Calculated properties

## Ge2As2Se5 (space group P-3m1)
DFT-HSE06 results
calculated smallest direct gap: 0.78 eV
calculated band gap including spin-orbit coupling: 0.73 eV

## BaDy2Te4 (space group Pnma, no. 62)
DFT-HSE06 results
remark: 4f levels left out
calculated smallest direct gap: 1.41 eV
calculated band gap including spin-orbit coupling: 1.18 eV

## magnesia (space group Fm-3m, no. 225)
r2SCAN0 results
calculated smallest direct gap: 8.11 eV
ρ_calc: 3.68 g/cm^3
E_hull (compound itself excluded from the hull): -1614 meV per atom
experimental value: band gap = 7.7 eV (rock salt), density = 3.6 g/cm³ (periclase, specific gravity)

## MgGa2GeN4 (space group I-42m)
DFT-HSE06 results
calculated smallest direct gap: 3.43 eV
calculated band gap including spin-orbit coupling: 3.43 eV

## Cu2Al2Te3Se (space group C2, no. 5)
DFT-HSE06 results
calculated smallest direct gap: 2.03 eV
calculated band gap including spin-orbit coupling: 1.86 eV

## Tb3GaO6 (space group Cmc2_1, no. 36)
DFT-HSE06 results
remark: 4f levels left out
calculated smallest direct gap: 5.49 eV
calculated band gap including spin-orbit coupling: 5.35 eV

## Bi3Ge6MoO18 (space group P3, no. 143)
DFT-HSE06 results
calculated smallest direct gap: 3.23 eV

## KLiO (space group Cmce, no. 64)
PBE0 results
calculated smallest direct gap: 4.74 eV
ρ_calc: 2.33 g/cm^3
E_hull (compound itself excluded from the hull): 7 meV per atom

## Na2MgGeO4 (space group Pc, no. 7)
DFT-HSE06 results
calculated smallest direct gap: 5.27 eV
calculated band gap including spin-orbit coupling: 5.16 eV

## zinc-blende GeSi (space group F-43m)
DFT-HSE06 results
calculated smallest direct gap: 2.55 eV

## Ba5(BO3)3F (space group Pnma, no. 62)
DFT-HSE06 results
calculated smallest direct gap: 5.68 eV
experimental value: optical gap = 5.3 eV (orthorhombic, Sr5(BO3)3F type, single crystal, 300 K, optical absorption)

## Mg4VN4 (space group P-1, no. 2)
r2SCAN+rVV10 results
calculated smallest direct gap: 0.35 eV

## Sr4Zr3O10 (space group Pbca, no. 61)
DFT-HSE06 results
calculated smallest direct gap: 5.36 eV
calculated band gap including spin-orbit coupling: 5.30 eV

## BaGa2B2O7 (space group Cmcm, no. 63)
DFT-HSE06 results
calculated smallest direct gap: 6.02 eV
calculated band gap including spin-orbit coupling: 5.99 eV
ρ_calc: 4.55 g/cm^3
E_hull (compound itself excluded from the hull): -7 meV per atom

## Ba2SrTeO6 (space group R-3, no. 148)
DFT-HSE06 results
calculated smallest direct gap: 5.45 eV
calculated band gap including spin-orbit coupling: 5.34 eV

## Ag3Hg2In3Te8 (space group P-4)
DFT-HSE06 results
calculated smallest direct gap: 0.65 eV

## Al4SbP3 (space group Amm2, no. 38)
DFT-HSE06 results
calculated smallest direct gap: 1.13 eV
calculated band gap including spin-orbit coupling: 0.92 eV

## Ge5Te6 (space group P-31c, no. 163)
DFT-HSE06 results
calculated smallest direct gap: 0.85 eV

## NiTeO4 (space group P2_1/c, no. 14)
DFT-HSE06 results
calculated smallest direct gap: 2.58 eV
calculated band gap including spin-orbit coupling: 2.56 eV

## Sr5Nb3O12F (space group P6_3/m, no. 176)
DFT-HSE06 results
calculated smallest direct gap: 6.11 eV

## In4SnTe7 (space group Pmn2_1, no. 31)
DFT-HSE06 results
calculated smallest direct gap: 1.53 eV
calculated band gap including spin-orbit coupling: 1.43 eV

## CdInAsS (space group Pca21)
DFT-HSE06 results
calculated smallest direct gap: 1.25 eV
calculated band gap including spin-orbit coupling: 1.16 eV

## ilmenite-type magnesium metatitanate
DFT-HSE06 results
calculated smallest direct gap: 5.33 eV
experimental value: band gap = 3.7 eV (geikielite)

## ZnMnTe2 (space group R3m, no. 160)
DFT-HSE06 results
calculated smallest direct gap: 2.32 eV
experimental value: ZnMnTe2 (alloy, F-43m): optical gap = 2.0 eV (UV-vis-NIR absorption edge)